Computed values

| compound | space group | case | theory | remark | result | experimental value |
|---|---|---|---|---|---|---|
| FMgNZn | P-6m2, #187 | - | SevenNet-0 (machine-learned potential) | - | volume per atom 12.4 A^3/atom | - |
| P2W | C2/m, #12 | neutral vacant tungsten site, 36-atom supercell, P-rich conditions | DFT-PBEsol | - | E_form 1.34 eV | - |
| Fe3Pt | - | (111) film, about 9 Å thick, with Mn for the outermost Fe | DFT-PBE | - | work function 4.58 eV | - |
| MoSSe | Cm, #8 | molybdenum-site vanadium (next to 2 S and 4 Se), sublattice concentration 1/8 | PBE+D3(BJ) | - | theoretical widest band gap in the vicinity of the Fermi level 0.477 eV; theoretical energy of the lowest unoccupied state relative to the highest occupied state 0.000 eV | MoSSe (Janus 1H monolayer, P3m1): optical gap 1.75 eV (monolayer, 77 K, photoluminescence) |
| NbRu2Ti | P4/mmm, #123 | - | DFT-PBE | - | electronic DOS in a window of about ±0.2 eV centered on the Fermi energy 0.750 states/eV per atom; Fermi-surface average of vF 3.543 10⁵ m/s | - |
| B2HfV(100) surface | Pmn2_1, #31 | 9.2 Å thick layer | r2SCAN+SOC | - | theoretical band gap Eg 0.00 eV | - |
| ordered AlSb0.75As0.25 | P-43m, #215 | - | PET-OMat-S (machine-learned potential) | - | Voigt–Reuss–Hill shear modulus 30.12 GPa; Young's modulus (Voigt–Reuss–Hill average) 75.66 GPa; maximum zone-centre vibrational frequency of the computational cell 340.5 cm^-1; excess enthalpy over a mechanical mixture of F-43m AlAs and F-43m AlSb 20.61 meV atom⁻¹ | - |
| antifluorite Ca2Si(111) surface | - | 4.1 Å thick layer | DFT-PBEsol | - | VBM depth below vacuum 2.79 eV | - |
| CaPd2Ge2 | I4/mmm | - | DFT-PBE | - | E_f -0.70 eV per atom | - |
| ordered MoS0.5Se1.5 | Pmn2_1, #31 | - | r2SCAN+D3(BJ) | - | E_f -0.83 eV per atom | - |
| ZnWO4 | P2/c | (001) surface, 10.0 Å film | DFT-PBE | - | mean NN distance 1.841 Å; z_max − z_min of the slab's atomic positions 9.599 Å; closest atom–atom distance 1.794 Å | - |
| GeSb2Se2SnTe3(010) surface | Cm, #8 | 5.9 Å thick layer | DFT-PBEsol | - | electron affinity 3.73 eV | - |
| MnP-type NiSi(001) surface | Pnma, #62 | 11.3 Å thick layer | r2SCAN+rVV10 | doubtful: it includes the strain energy of another functional's geometry | surface formation energy 2.33 J/m² | - |
| orthorhombic Ni2Si | - | nickel-site gold (site 2 of 2), Au doping level: 6.25% | DFT-PBEsol | - | electronic DOS in a window of about ±0.4 eV centered on the Fermi energy 0.417 states/eV per atom | - |
| CHfN4Nb3Zr | Imm2, #44 | - | DFT-PBE | - | ρ_calc 8.995 g/cm3; mean NN distance 2.223 Å; unit-cell parameter a 3.180 Å; unit-cell parameter b 4.463 Å; c-axis lattice parameter 16.04 Å; avg. distance from Zr to its 6 NNs 2.257 Å | - |
| Bi2Sb2SeTe5 | - | neutral vacant tellurium site (next to 2 Bi and 1 Sb) in a sheet, 20-site supercell, all Δμ = 0 relative to the elemental phases | DFT (LDA) | doubtful: it includes the strain energy of another functional's geometry | E_form 1.24 eV | - |
| PbSb4Te7 | P-3m1, #164 | neutral antimony antisite on the tellurium site (site 1 of 4), 36-site supercell, all Δμ = 0 relative to the elemental phases | DFT (r2SCAN) | doubtful: it includes the strain energy of another functional's geometry | E_form 0.68 eV | - |
| AsGa3PSb(11-20) surface | P3m1, #156 | 8.1 Å thick layer | DFT (LDA) | doubtful: it includes the strain energy of another functional's geometry | surface formation energy 0.69 J/m² | - |
| Fe2MnNi5Pt4 | P4mm, #99 | - | PET-OMat-S (machine-learned potential) | - | E_f -0.18 eV per atom | - |
| InGaN2 | Pmn21 | (100) surface, 6.8 Å film | DFT-PBEsol | - | electron affinity 4.70 eV | - |
| Al5Cu3 | Pmm2, #25 | aluminum-site gallium (site 3 of 4), Ga doping level: 20% | DFT-PBE | doubtful | c-axis lattice parameter 5.370 Å | - |
| Sc4Se3Te3 | P2/m | sheet, 2 layers | DFT (LDA) | - | theoretical minimum direct energy gap 0.427 eV | - |
| Li2ClI | R-3m | - | hybrid DFT (HSE06) | - | theoretical widest band gap in the vicinity of the Fermi level 4.402 eV; theoretical energy of the lowest unoccupied state relative to the highest occupied state 4.402 eV | - |
| AgCuIn4 | I422, #97 | indium-site germanium, Ge doping level: 6.25% | DFT-PBEsol | - | electronic DOS in a window of about ±0.4 eV centered on the Fermi energy 0.359 states/eV per atom | - |